{"compound": "Pb2Cd2SnSe5", "space_group": "P-1, triclinic", "system": "at a pressure of 3 GPa", "method": "PET-MAD-S 1.6 (machine-learned potential)", "volume [Å³ per atom]": 25.1}
{"compound": "Ir2Pt3Ni2", "space_group": "R3m", "method": "BEEF-vdW", "remark": "doubtful: it includes the strain energy of another functional's geometry", "ΔE_f [eV per atom]": 0.06}
{"compound": "VRhCoIr", "space_group": "Pmmm, orthorhombic", "system": "under biaxial strain of +0.8% in the (001) plane", "method": "DFT-r2SCAN", "electronic density of states near the Fermi level (within about 0.2 eV) [states/eV per atom]": 0.558, "mean Fermi velocity ⟨v_F⟩ [10⁵ m/s]": 4.314, "strain energy [meV/atom]": 2.611, "half-trace of the in-plane stress tensor (compression negative) [GPa]": 4.019}
{"compound": "Ag2CuF4", "space_group": "Cmce, orthorhombic", "system": "under biaxial strain of +0.5% in the (001) plane", "method": "DFT-PBEsol", "net magnetization [μB per atom]": 0.14}
{"compound": "Mn2Cd5Ga", "space_group": "Pbam, orthorhombic", "system": "same cell size and shape as Mn2Zn5Ga", "method": "DFT-PBEsol", "net magnetization [μB per atom]": 0.55}
{"compound": "strontium trisulfide", "space_group": "Aea2, orthorhombic", "system": "under biaxial strain of +1.2% in the (001) plane", "method": "B3LYP", "theoretical band-gap energy [eV]": 2.60}
{"compound": "ordered CdS0.75Te0.25", "space_group": "Pm, monoclinic", "method": "DFT-PBEsol", "lowest optical phonon frequency at Γ (imaginary shown as negative) [cm-1]": 28.57}
{"compound": "ordered Mg0.5Cd0.5Cl", "space_group": "R-3m, rhombohedral", "method": "r2SCAN+rVV10", "ΔE_f [eV per atom]": -1.45}
{"compound": "Ba2Sr4N3H3", "space_group": "C2/m, monoclinic", "method": "DFT-HSE06", "theoretical band-gap energy [eV]": 2.61}
{"compound": "Pb3GeO5", "space_group": "P-43m, cubic", "method": "MACE-MPA-0 (machine-learned potential)", "volume [Å³ per atom]": 17.6, "experiment": "Pb3GeO5 (P21): volume = 16.69 Å³/atom (diffraction)"}
{"compound": "Mo2V2FeCoGa2", "space_group": "P-4m2, tetragonal", "method": "DFT-r2SCAN", "remark": "doubtful: it includes the strain energy of another functional's geometry", "ΔE_f [eV per atom]": 0.00}
{"compound": "Co4PtNi3", "space_group": "C2/m, monoclinic", "system": "under biaxial strain of -2.25% in the (100) plane", "method": "DFT-PBEsol", "net magnetization [μB per atom]": 1.14}